Calculated properties

| formula | symmetry | system | method | result | lab value |
|---|---|---|---|---|---|
| TlBSe3 | Cc | - | HSE06, on r2SCAN's cells | HSE06 gap pressure coefficient ∂E_g/∂p -100.2 meV per GPa | - |
| hexagonal Li2O2 | P63/mmc | - | an optimally tuned hybrid | calculated VBM–CBM gap 6.94 eV | optical gap = 3.0 eV (powder, 295 K, UV/Vis diffuse reflectance) |
| CsAl₂I₇ | Fdd2, no. 43 | - | DFT-PBE | density ρ 2.06 g cm⁻³; energy relative to competing phases 5 meV per atom; E_coh 2.57 eV atom⁻¹ | - |
| Ti3Ta2N6 | I-4m2 | ion: Cu, by: interstitial | the learned potential PET-MAD (on structures that it relaxed and DFT didn't) | MLIP-predicted E_m(Cu_i) 0.49 eV | - |
| Cs₄Au₃F₁₃ | C2, no. 5 | - | DFT-PBEsol | formation energy per atom -1.85 eV atom⁻¹ | - |
| Ra₂LaBiO₆ | R3̄, no. 148 | - | r2SCANh | calculated VBM–CBM gap 3.62 eV | - |
| TiTaN2 | P63/mmc | no spin | DFT-r2SCAN | V/N 10.3 Å^3/atom | - |
| ReCo | Pmma, no. 51 | - | DFT-PBE | calculated VBM–CBM gap 0.00 eV | - |
| CsH₂AsO₄ | Fdd2, no. 43 | - | DFT-PBE | V/N 16.9 Å^3/atom | volume = 15.72 Å³/atom (diffraction) |
| ZrOSe | P4/nmm, no. 129 | - | DFT-r2SCAN | density ρ 6.86 g cm⁻³; energy relative to competing phases 58 meV per atom; E_coh 6.29 eV atom⁻¹ | - |
| NaCu₃TiS₄ | P4̄3m, no. 215 | - | DFT-PBE | density ρ 3.57 g cm⁻³; energy relative to competing phases -38 meV per atom; E_coh 4.06 eV atom⁻¹ | - |
| MnCo₂Ga₂ | P3̄m1, no. 164 | - | DFT-r2SCAN | V/N 13.8 Å^3/atom | - |
| PtBiSb | P2₁3, no. 198 | - | DFT-r2SCAN | formation energy per atom -0.39 eV atom⁻¹ | - |
| cotunnite-type BaH₂ | - | - | DFT-HSE06 | calculated smallest direct gap 4.43 eV | - |
| SrLaCoFeO₆ | P2₁/m, no. 11 | - | r2SCAN+U | maximum local magnetic moment 3.72 Bohr magnetons; saturation magnetization 0.61 T; min(E_non-FM) − E_FM 21 meV per magnetic atom | - |
| Ga₂TiBr₆ | P6₃mc, no. 186 | - | DFT-HSE06 | calculated VBM–CBM gap 2.34 eV | - |